First-principles data

RhPdP (space group No. 216) / PBEsol / bulk modulus B: 221 GPa
Ba4SrFeOs2O12 (space group No. 166) / r2SCAN+U / bulk modulus B: 124 GPa
Rb2In2O3 (space group No. 155) / r2SCAN+rVV10 / bulk modulus B: 52 GPa
Sc3O4 (space group No. 63) / PBEsol / bulk modulus B: 192 GPa
La5Bi2O6 (space group I4/mmm) / r2SCAN / bulk modulus B: 53 GPa
YInSnTe3 (space group No. 156) / r2SCAN+rVV10 / bulk modulus B: 35 GPa
MgAgSn (space group F-43m) / r2SCAN / bulk modulus B: 65 GPa
epsilon-TaN (space group No. 189) / r2SCAN / bulk modulus B: 327 GPa [measured: bulk modulus = 288 GPa (powder, synchrotron X-ray diffraction in a diamond anvil cell)]
InNb2O6 (space group No. 136) / r2SCAN / bulk modulus B: 223 GPa
NaSi2N3 (space group No. 36) / r2SCAN+rVV10 / bulk modulus B: 202 GPa
CrMnSi4 (space group P6222) / r2SCAN / bulk modulus B: 195 GPa
CaSb2O4 (space group No. 135) / r2SCAN / bulk modulus B: 40 GPa